Calculated properties

When the neutral palladium vacancy (V_Pd) in FeSi-type PdGa is calculated with DFT-LDA, the M_tot(with vacancy) − M_tot(pristine) is 0.00 μB. When Tb5CoBi2 [Pnma] is calculated with r2SCAN meta-GGA (remark: 4f moments left out; the magnetic order is undecided), the largest atom-resolved magnetic moment is 0.99 μB, the μ_0M is 0.02 T, the magnitude of the spin polarization at the Fermi level is 50 % and the energy by which FM order is favored over the best competing order is 3 meV per magnetic atom. When the Li-La-Al compound LiLaAl [Imma, #74] is calculated with r2SCAN, from the Fermi surface, the ⟨ħω_p⟩ is 3.69 eV. As measured, Co2MnGa (L21 full Heusler (Cu2MnAl type), Fm-3m) has a saturation moment per atom of 1.012 μB (magnetometry). As measured, Co2MnGa (L21, Fm-3m) has an ordered moment of 3 μB (for Mn). When the Co-Mn-Ga compound Co2MnGa [P4/mmm, #123] is calculated with r2SCAN meta-GGA, the largest atom-resolved magnetic moment is 3.07 μB, the μ_0M is 1.12 T, the magnitude of the spin polarization at the Fermi level is 3 % and the energy by which FM order is favored over the best competing order is 20 meV per magnetic atom. We ran HSE06 hybrid DFT on BaSrHfSnO6 [F-43m] and found that its calculated VBM–CBM gap is 5.8 eV. When Cd3(PO4)2 [P2_1/c, #14] is calculated with r2SCAN meta-GGA, the formation enthalpy is -2.0 eV/atom. When SrB4O7 [Pmn21] is calculated with HSE06 with spin-orbit coupling where it matters, over all directions, the electron band mass is 1.36 m₀. When the copper aluminum tin sulfide CuAlSnS4 [Imma, #74] is calculated with derived from HSE06, and from the study of doping limits (r2SCAN+rVV10, against HSE06's band edges), the doping-limit window width is 1.00 eV. We ran r2SCAN meta-GGA on the (111) surface plane of Nb-Ru-Zn compound Nb3Ru4Zn [P4/mmm, #123] and found that its work function Φ is 4.1 eV. We ran r2SCAN meta-GGA on Li4Cr3Ti3V2O16 [P1] and found that its mass density is 4.00 g/cm3, its E_hull (compound itself excluded from the hull) is 6 meV/atom and its cohesion energy is 5.82 eV/atom. When chalcopyrite ZnGeP2 [I-42d, #122] is calculated with r2SCAN, without spin-orbit coupling, at 300 K, the electron DOS mass is 1.12 m₀ and the valence-band DOS effective mass is 0.53 m₀. We ran r2SCAN meta-GGA on the neutral nickel vacancy (V_Ni) in half-Heusler TiNiSn [F-43m, #216] and found that its M_tot(with vacancy) − M_tot(pristine) is 0.00 μB.